[PBEsol] zirconium tungsten titanium carbide Zr2WTi2C5 (No. 166), P = 12 GPa: volume = 11 Å³ per atom
[PBEsol] palladium silver boride Pd6Ag2B (No. 225): lowest optical phonon at the zone centre (negative if imaginary) = 68.45 cm⁻¹
[MACE-MPA-0 (machine-learned potential)] ZrTeSe2 (Pm) (remark: doubtful: it includes the strain energy of another functional's geometry): formation energy = -0.9 eV per atom
[PBEsol] Cu5SnSi (P4/mmm): density of states within about 0.2 eV of the Fermi level = 0.289 states/eV per atom
[PBEsol] CuCo2Sn2 intermetallic (No. 51), under biaxial strain of +1.6% in the (100) plane: density of states within about 0.2 eV of the Fermi level = 0.693 states/eV per atom, spin polarisation near the Fermi level = -19.81 %, largest spin moment on one atom = 0.378 μB, energy relative to the unstrained cell = 6.539 meV/atom, mean in-plane stress, positive in tension = 4.533 GPa
[HISS] Mn2Pt3Au3 intermetallic (No. 47): volume = 16 Å³ per atom
[HSE06] Ti2Pd2GaSb (Ama2), at 2.5 GPa: calculated smallest direct gap = 0.911 eV
[PBEsol] SiO2 (No. 14), under biaxial strain of -2% in the (001) plane: lattice constant a = 13.69 Å, lattice constant b = 4.931 Å, density = 2.100 g/cm³, mean distance to the nearest neighbour = 1.614 Å, shortest distance from Si to its first shell of neighbours = 1.605 Å, longest distance from Si to its first shell of neighbours = 1.626 Å; vs experimental value: unstrained SiO2 (phase not stated): density 2.65 g/cm³ (crystalline)
[r2SCAN+SOC] ordered Hf0.5Ti1.5N (No. 99), uniaxial strain ∥ [001]: +2.25%: volume = 13 Å³ per atom
[PBEsol] CuH3NBr (P21): formation energy = -0.4 eV per atom; vs experimental value: CuH3NBr (phase not stated): formation enthalpy -52.3 kcal/mol, or -0.378 eV/atom (single crystal)
[PBEsol] K2NiF4-type Ca2GeO4 (No. 139): volume = 12 Å³ per atom; vs experimental value: Ca2GeO4 (Pnma): volume 14.46 Å³/atom (295 K, diffraction)
[B1WC] PbHg3S2Se2 (No. 35): calculated band gap = 1.2 eV
[PBEsol] Nb5Au intermetallic (No. 12): calculated band gap = 0.0 eV
[PBEsol] HgMg2SSe2 (No. 36): volume = 26 Å³ per atom
[HSE06] TlKC2O6 (No. 148): calculated band gap = 3.4 eV
[MACE-MPA-0 (machine-learned potential)] Hf5In11 intermetallic (No. 99): volume = 22 Å³ per atom
[v2-sregTM] tin telluride SnTe (No. 221), P = 2 GPa: density of states within about 0.2 eV of the Fermi level = 0.676 states/eV per atom, mean Fermi velocity = 7.816 10⁵ m/s
[PET-OMat-S+D3(BJ) (machine-learned potential)] P2S3 (No. 62) (remark: without LO-TO splitting): highest zone-center phonon = 521 cm⁻¹
[PET-OMat-S (machine-learned potential)] CaTiIrAl intermetallic (No. 216) (remark: without LO-TO splitting): highest zone-center phonon = 314 cm⁻¹
[PBEsol] PdSrP2O6 (No. 146) (remark: doubtful: the cell is unstable against strain in DFT): elastic constant C11 = 36.35 GPa, elastic constant C12 = 36.82 GPa, elastic constant C13 = 1.89 GPa, elastic constant C33 = 14.53 GPa, elastic constant C44 = -9.97 GPa
[PET-OMat-S (machine-learned potential)] Rb2K2ZnBi2 intermetallic (No. 166): bulk modulus = 10 GPa
[r2SCAN+D3(BJ)] tin gold hydride SnAu2H8 (No. 2), under uniaxial strain of +1.6% in the [100] direction, other dimensions fixed: mean distance to the nearest neighbour = 1.733 Å, shortest distance from Au to its first shell of neighbours = 1.699 Å, longest distance from Au to its first shell of neighbours = 2.015 Å
[HSE06] CaIn2O4 (I4/mmm) (remark: doubtful: it includes the strain energy of another functional's geometry): formation energy = -1.9 eV per atom
[HLE16] calcium ruthenium silver oxide Ca2RuAgO6 (No. 146): magnetic moment = 0.1 μB per atom
[PET-OMat-S (machine-learned potential)] Ag2MgSiSSe3 (No. 8): volume = 25 Å³ per atom
[PET-OMat-S (machine-learned potential)] W3VCrN5 (R3m), at 4.5 GPa (remark: not the ground state): volume = 10 Å³ per atom
[r2SCAN] alpha-PbO2, uniaxial strain ∥ [001]: -1.6%: calculated band gap = 0.0 eV; vs experimental value: unstrained PbO2 (β, P42/mnm): optical gap 1.7 eV
[HSE12s] cadmium magnesium telluride CdMg5Te6 (No. 156): calculated smallest direct gap = 2.594 eV
[HSE06] TmMn2Ge2 (I4/mmm), -3% biaxial strain in the (110) plane: magnetic moment = 1.8 μB per atom
[r2SCAN+rVV10] Ni2BiSbO8 (Imm2): magnetic moment = 0.2 μB per atom
[PET-OMat-S (machine-learned potential)] cesium rubidium iron fluoride Cs2RbFeF6 (No. 87): bulk modulus = 31 GPa
[PBEsol] silver copper chloride Ag4CuCl5 (No. 160), under biaxial strain of +1.6% in the (0001) plane (remark: doubtful: the gap is so narrow that the bands may be inverted): hole mass (harmonic mean over directions) = 1.068 m_e